Compound & Symmetry & System & Method & Remark & Result & expt. \\
\hline
TiWSi$_{4}$ & #22 & neutral vacant silicon site (next to 9 Si, 3 Ti and 2 W), 36-atom cell & GGA-PBEsol & - & average DOS within approximately ±0.4 eV of the Fermi level 0.337 states/eV per atom & - \\
GeSSe & - & 2D sheet & GGA-PBE & doubtful & ionization potential 5.7 eV & - \\
(010)-oriented ZrTi$_{2}$N$_{3}$ surface & #71 & 6.6 Å film & GGA-PBE & - & electron work function 2.7 eV & - \\
ordered Zr$_{0.5}$Ti$_{0.5}$O$_{2}$ & #11 & - & AM05 & - & computed minimum direct band gap 3.461 eV & Zr0.5Ti0.5O2 (alloy, Pbcn): band gap = 3.65 eV (diffuse reflectance at room temperature) \\
A15 Mo$_{3}$Al & #223 & neutral vacant aluminum site, 32-atom cell & GGA-PBEsol & - & average DOS within approximately ±0.4 eV of the Fermi level 0.458 states/eV per atom & - \\
ordered Zr$_{0.5}$Ti$_{0.5}$AlSb & #22 & neutral vacant zirconium site, 36-atom cell & GGA-PBE & - & average DOS within approximately ±0.4 eV of the Fermi level 0.545 states/eV per atom & - \\
Ca$_{6}$AsNSb$_{2}$ & #225 & - & WC & - & bulk elastic modulus 49 GPa & - \\
Ta2W2CN3 & Imm2 & (100) surface, 5.8 Å film & r²SCAN & - & mean nearest-neighbour distance 2.096 angstrom; film thickness measured between the outermost atomic centers 4.221 angstrom; minimum atomic pair distance r$_{min}$ 2.013 angstrom & - \\
Li4CaMgSi2 & R3m & (11-20) surface, 4.5 Å film & r²SCAN+D4 & - & ionization potential 3.0 eV & - \\
(11$\bar{2}$0)-oriented PbSnO$_{2}$ surface & #160 & 5.7 Å film & GGA-PBE & - & mean nearest-neighbour distance 2.155 angstrom; film thickness measured between the outermost atomic centers 4.065 angstrom; minimum atomic pair distance r$_{min}$ 2.043 angstrom & - \\
rhombohedral SbI$_{3}$ & #148 & silicon dopant on an antimony site, under -0.5% of biaxial strain in the (0001) plane, 1 in 8 & PET-OMat-S+D3(BJ) (machine-learned potential) & - & substitutional energy 0.9 eV & - \\
AlB2-type MgB2 & P6/mmm & Al substituting for B, 1 in 16 & PBE+D3(BJ) & doubtful: it includes the strain energy of another functional's geometry & substitutional energy 2.8 eV & - \\
SrAl$_{4}$ & - & slab cut parallel to the (100) plane, about 9 Å thick & RPBE & - & electron work function 3.6 eV & - \\
WP$_{2}$ & #36 & neutral vacant phosphorus site (4-fold site), 36-atom cell & GGA-PBE & - & average DOS within approximately ±0.4 eV of the Fermi level 0.316 states/eV per atom & - \\
L12 PdNi3 & Pm-3m & - & CHGNet 0.3.0 (machine-learned potential) & - & atomic volume 12 Å³/atom & - \\
TiPdSi2 & P21/m & (010) surface, 3.5 Å film & r²SCAN & - & surface energy per unit area 1.4 J m-2 & - \\